Computed values

Q: What does LDA give for Li2MgCoN2 (R3m) (remark: not the ground state)?
A: The calculated E_gap is 0.00 eV.

Q: What does PBEsol give for yttrium scandium gallium nitride (YSc4GaN6) (P3m1) (remark: doubtful: it relaxed to a cell whose proportions differ from the given one's by over 8%)?
A: The calculated E_gap is 0.18 eV.

Q: What does HSE06 give for the (101) surface of BaYCo4P4 (P4/mmm) (7.0 Å film)?
A: The calculated E_gap is 0.00 eV.

Task: estimate the HSE12s result for a (010) slab of HfNb2Sn intermetallic (P21/m) (7.2 Å thick).
Answer: calculated E_gap 0.00 eV

Q: What does HSE03 give for the (100) surface of Rb5H3Cl2 (C2/m) (12.5 Å film)?
A: The calculated E_gap is 2.89 eV.

Task: estimate the HSE06 result for the BaPbHgO2Br2 (010) surface (Cm) (10.3 Å thick).
Answer: calculated E_gap 3.91 eV

Task: estimate the HSE06 result for a (10-10) slab of Pd2AgZn6 intermetallic (P-62m) (19.2 Å thick).
Answer: calculated E_gap 0.00 eV

Task: estimate the HISS result for a sheet of GeAs2Te4 (R-3m) (1L).
Answer: calculated E_gap 0.86 eV

Q: What does HSE06 give for the ordered Hg0.75Zn0.25S (010) surface (Cm) (8.1 Å thick)?
A: The calculated E_gap is 1.87 eV.

Task: estimate the HSE06 result for a (001) slab of tin germanide (Sn3Ge4) (C2/m) (12.8 Å film with H-terminated surfaces).
Answer: calculated E_gap 0.94 eV

Task: estimate the PBEsol result for Sc3CuO6 (P-1).
Answer: calculated E_gap 0.73 eV

Q: What does vdW-DF-C09 give for a (11-20) film of LiZrSe2 (about 11 Å thick, with S for the outermost Se)?
A: The calculated E_gap is 0.00 eV.

Q: What does r2SCAN+D4 give for the ordered In0.8Al0.2P (100) surface (I-4m2) (8.2 Å thick)?
A: The calculated E_gap is 1.59 eV.
In experiments on In0.8Al0.2P (P63mc), the band gap is 1.8 eV (nanostructure, 300 K, broad cathodoluminescence peak assigned to the shell).

Q: What does HSE06 give for platinum gallium silicide (Pt2GaSi) (P21/m)?
A: The calculated E_gap is 0.00 eV.

Q: What does rMS-RPBEl give for a (100) film of Ta4W intermetallic (~7 Å thick ({210} of the parent cubic lattice), outermost Ta replaced by V)?
A: The calculated E_gap is 0.00 eV.

Task: estimate the HISS+SOC result for a sheet of PtPdTe3S (P3m1) (1L).
Answer: calculated E_gap 0.00 eV